First-principles data

| formula | symmetry | system | theory | remark | volume per atom [Å3/atom] | experiment |
|---|---|---|---|---|---|---|
| Bi1 Ti1 | #194 | - | PBEsol | - | 23.1 | - |
| Ga1 In3 Te4 | #156 | (0001)-plane biaxial strain: -2% | PBE+D3 | - | 34.1 | - |
| Ni1 Pd1 Si2 | #26 | - | PBE | - | 13.6 | - |
| 33R-carborundum | #160 | [0001] axis strained uniaxially by +1.6% | r2SCAN | - | 10.5 | unstrained SiC (P3m1): volume 10.33 Å³/atom (diffraction) |
| Ge1 O7 Si1 Y2 | #8 | (010)-plane biaxial strain: -1% | PBE | - | 13.8 | - |
| Ag5 Eu1 K1 Pd5 | #35 | - | r2SCAN | - | 19.9 | - |
| C3 Hf1 Ta1 V1 | #156 | (0001)-plane biaxial strain: +0.5% | PET-OMAD-S (machine-learned potential) | - | 10.7 | - |
| Ag1 Lu1 O2 | #166 | - | PBE | - | 14.2 | - |
| Ge5 Si4 Sn1 | #160 | (0001)-plane biaxial strain: -3% | PBE | - | 22.3 | - |
| Ta2GeTe | Imm2 | - | PBEsol | - | 19.0 | - |
| indium monophosphide | - | [110] axis strained uniaxially by +0.75% | LDA | - | 24.7 | unstrained InP (F-43m): volume 25.41 Å³/atom (diffraction) |
| KBi2 | Fd-3m | +2.4% biaxial strain in the (001) plane | r2SCAN | doubtful: the k-mesh, or the interpolation on it, may be too coarse | 36.5 | - |
| Ba3ZrTi2Se9 | P4mm | +2.4% biaxial strain in the (100) plane | PBEsol | - | 26.6 | - |
| Co1 Pd3 Si4 | #6 | (001)-plane biaxial strain: -1.2% | PET-MAD-S 1.6 (machine-learned potential) | - | 13.7 | - |
| NbMo3As4 | Pm | +0.5% biaxial strain in the (001) plane | PBEsol | - | 16.3 | - |
| Ge2 Si1 Sn1 | #156 | (0001)-plane biaxial strain: -1.5% | PBEsol | - | 24.2 | - |